HgZnSSe (R3m), +1% biaxial strain in the (0001) plane by CHGNet 0.3.0 (machine-learned potential) -> lowest optical phonon at the zone centre (negative if imaginary) 14.90 cm⁻¹
RuIr (P-6m2), -1% biaxial strain in the (0001) plane by RPBE -> density of states within about 0.2 eV of the Fermi level 0.871 states/eV per atom, mean Fermi velocity 5.668 10⁵ m/s
Mn₂AuZn (P4/mmm), +1.5% uniaxial strain along [110] by PBE (remark: not the ground state) -> lattice constant a 3.206 Å, lattice constant c 6.017 Å, density 9.998 g/cm³, mean distance to the nearest neighbour 2.693 Å, shortest distance from Au to its first shell of neighbours 2.754 Å, longest distance from Au to its first shell of neighbours 3.206 Å
beta-iron telluride by HSE06 -> net moment 1.59 μB per atom
cubic strontium stannate, at 8 GPa by r2SCAN -> mean electron mass 0.25 electron masses
HfSiO4 (I41/amd) by PBE -> lattice constant a 6.621 Å, lattice constant c 6.006 Å, density 6.826 g/cm³, mean distance to the nearest neighbour 1.720 Å [experiment: a = 6.57, c = 5.96 Å (hafnon), density = 7 g/cm³ (hafnon, zircon type)]
In2BAs3 (P3m1) by PBE -> density of states within about 0.2 eV of the Fermi level 0.066 states/eV per atom
TaVO₅ (I4mm), at 12 GPa by rev-vdW-DF2 -> calculated band gap 0.30 eV
ScInN₂ (P3m1) by PBEsol -> static permittivity 13.0
rock-salt ScP (Fm-3m), at 12 GPa by PBEsol -> lattice constant a 5.086 Å, density 3.833 g/cm³, mean distance to the nearest neighbour 2.543 Å, shortest distance from P to its first shell of neighbours 2.543 Å, longest distance from P to its first shell of neighbours 2.543 Å, change in volume -9.120 % [experiment: ScP (Fm-3m) at ambient pressure: a = 5.312 Å (X-ray diffraction), density = 3.364 g/cm³ (X-ray)]
VSe (vanadium monoselenide) (P6₃/mmc) by PBEsol -> density 6.439 g/cm³, mean distance to the nearest neighbour 2.559 Å, lattice constant a 3.660 Å, lattice constant c 5.777 Å, shortest distance from V to another atom 2.559 Å [experiment: a = 3.66, c = 5.95 Å (NiAs type)]
InGa₂AlP₄ (Cm) by HSE06@PBE -> calculated band gap 2.04 eV
ReO3-type tungsten trioxide by PET-OMAD-S (machine-learned potential) -> shear modulus (Hill average) 125.0 GPa, Young's modulus (Hill average) 318.3 GPa, elastic constant C11 614.2 GPa, elastic constant C12 43.81 GPa, elastic constant C44 66.56 GPa, Poisson's ratio (Hill average) 0.273
BaSrZr₂O₆ (P4/mmm) by PBEsol -> energy of formation -3.38 eV per atom
diamond-cubic germanium by HSE06 -> calculated band gap 0.27 eV
NbAl₅ (P6₃22) by PET-OMat-S (machine-learned potential) -> bulk modulus 105 GPa
wurtzite zinc selenide (P6₃mc), -1.2% biaxial strain in the (10-10) plane by PET-OMAD-S (machine-learned potential) -> volume 22.1 Å³ per atom [experiment: unstrained ZnSe (P63mc): volume = 22.39 Å³/atom (diffraction)]
W₃MoSe₇Te (P3m1), +1% uniaxial strain along [1-100] by GFN1-xTB (tight binding) -> energy relative to the unstrained cell 0.981 meV/atom, uniaxial stress, positive in tension 1.614 GPa
rock-salt ZrN (Fm-3m) by LDA -> volume 11.5 Å³ per atom [experiment: volume = 11.99 Å³/atom (diffraction)]
CdHgZn₂S₄ (Cm), -3% biaxial strain in the (100) plane by PET-MAD-S 1.6 (machine-learned potential) -> volume 21.7 Å³ per atom
Ga₅P₄Sb (I-4) by PBEsol -> hole mass (harmonic mean over directions) 0.177 m_e
Ag5CuGaSn (Pmm2), at 5 GPa by PBE -> density of states within about 0.2 eV of the Fermi level 0.268 states/eV per atom
BaAl₂PbO₆ (P4/mmm) by PBE -> density of states within about 0.2 eV of the Fermi level 0.634 states/eV per atom
Sc₂Ru₃Ni₃C₂ (P-4m2) by MACE-MPA-0 (machine-learned potential) -> energy of formation -0.30 eV per atom
Y₃InN₄ (I4/mmm) by PBEsol -> density 6.512 g/cm³, mean distance to the nearest neighbour 2.387 Å, lattice constant a 4.820 Å, lattice constant c 9.606 Å, mean distance from the Y site to its 6 nearest neighbours 2.403 Å
Al₂SnO₅ (P-1), -0.8% biaxial strain in the (001) plane by PBE -> lattice constant a 5.783 Å, lattice constant b 7.506 Å, lattice constant c 8.537 Å, density 4.814 g/cm³, mean distance to the nearest neighbour 1.899 Å, shortest distance from O to its first shell of neighbours 1.876 Å
LaB6 (Pm-3m), at 2 GPa by PBEsol -> density of states within about 0.2 eV of the Fermi level 0.126 states/eV per atom
Cs₂Ga₂Br₃F₃ (R3m) by WC -> mean electron mass 0.58 electron masses
In₃Al₃P₂As₄ (Cm), -0.8% biaxial strain in the (010) plane by PBEsol -> volume 24.3 Å³ per atom
NaCl-type barium oxide by PBEsol -> static permittivity 73.1 [experiment: static permittivity = 34 (at 248 and 333 K, 600 MHz)]
δ-hafnium nitride by PBEsol -> density of states within about 0.2 eV of the Fermi level 0.298 states/eV per atom, mean Fermi velocity 11.00 10⁵ m/s
t-hafnium oxide, -1.2% biaxial strain in the (001) plane by PBE -> calculated band gap 4.52 eV [experiment: unstrained HfO2 (phase not stated): band gap = 5.8 eV (approximate)]